First-principles data

monoclinic GeSiN2O (Cc) was studied in r2SCAN meta-GGA, where its elastic Debye temperature equals 655.6 K.
tetragonal HfZrMoRh (P4mm) (at 3 GPa) was studied in DFT-LDA, where its volume equals 16.7 Å³ per atom.
trigonal WPtS3Se (P3m1) was studied in DFT (PBEsol), where its density of states within about 0.2 eV of the Fermi level equals 0.156 states/eV per atom.
Measurements on unstrained BaTe (Fm-3m) find a volume of 42.62 Å³/atom (diffraction). CsCl-type BaTe (-1% biaxial strain in the (001) plane) was studied in DFT (PBEsol), where its volume equals 35.6 Å³ per atom.
Within r2SCAN+rVV10, NaCd2GaSe3S (Cm) is found to have a formation energy of -0.88 eV per atom.
cubic ordered Mg0.25Zn0.75Se (P-43m) was studied in HISS+SOC, where its electron effective mass equals 0.16 electron masses.
hexagonal SrPd2In (P6_3/mmc) was studied in PET-OMat-S (machine-learned potential), where its volume equals 24.2 Å³ per atom.
orthorhombic CrTiTaC3 (Imm2) was studied in AM05, where its magnetic moment equals 0.27 μB per atom.
monoclinic PdPt5Ag2 (P2/m) was studied in PET-OMAD-S (machine-learned potential), where its volume equals 15.2 Å³ per atom.
Within DFT (PBEsol), tetragonal TiTa2Si2 (P4/mbm) is found to have an elastic constant C33 of 335.2 GPa, an elastic constant C44 of 158.9 GPa, a Poisson's ratio (Hill average) of 0.228, a longitudinal speed of sound in a polycrystal of 6.155 km/s, a transverse speed of sound in a polycrystal of 3.655 km/s and an elastic Debye temperature of 486.9 K.
tetragonal PtNiCuAl3 (P4mm) was studied in HSE06 hybrid DFT, where its bulk modulus equals 160 GPa.
tetragonal Al4NAs2Bi (I-4) was studied in DFT-LDA, where its volume equals 20.0 Å³ per atom.
YInS3 (Cmc21) was studied in rVV10, where its volume equals 26.3 Å³ per atom.
In the lab, ZnSe (zincblende, F-43m) shows a band gap of 2.67 eV. Within HSE06 hybrid DFT, trigonal ZnSe (P3m1) is found to have a computed band gap of 2.36 eV.
antiperovskite Ba3SnO was studied in DFT-LDA (remark: without LO-TO splitting), where its highest zone-center phonon equals 176 cm⁻¹.
Within DFT-LDA, monoclinic Mg3Zn3SSe2Te3 (Pm) is found to have an electron effective mass of 0.14 electron masses.
KNaOsO4 (I-4) was studied in MACE-MPA-0 (machine-learned potential) (remark: doubtful: it relaxed to a cell whose proportions differ from the given one's by over 8%), where its formation energy equals -1.49 eV per atom.
Within r2SCAN meta-GGA, Sc2InAlN4 (R3m) (+0.75% biaxial strain in the (0001) plane) is found to have a computed band gap of 1.37 eV.
Within r2SCAN+rVV10, LaRuIrB2 (I-4m2) is found to have a volume of 15.7 Å³ per atom.
monoclinic ordered InP0.25As0.75 (C2/m) was studied in r2SCAN meta-GGA, where its volume equals 22.4 Å³ per atom.
Within r2SCAN+SOC, Cu2Ag (P4/nmm) is found to have a density of states within about 0.2 eV of the Fermi level of 0.289 states/eV per atom.
orthorhombic La3In2 (Immm) (-3.6% biaxial strain in the (010) plane) was studied in r2SCAN meta-GGA, where its lowest optical phonon at the zone centre (negative if imaginary) equals -41.36 cm⁻¹.
Within r2SCAN meta-GGA, monoclinic ordered CdS0.25Se0.75 (Pm) (+1.6% biaxial strain in the (001) plane) is found to have an energy relative to the unstrained cell of 3.191 meV/atom and a mean in-plane stress, positive in tension of 1.143 GPa.
YPt2Zn3 (Imm2) was studied in HSE06 hybrid DFT, where its density of states within about 0.2 eV of the Fermi level equals 0.282 states/eV per atom.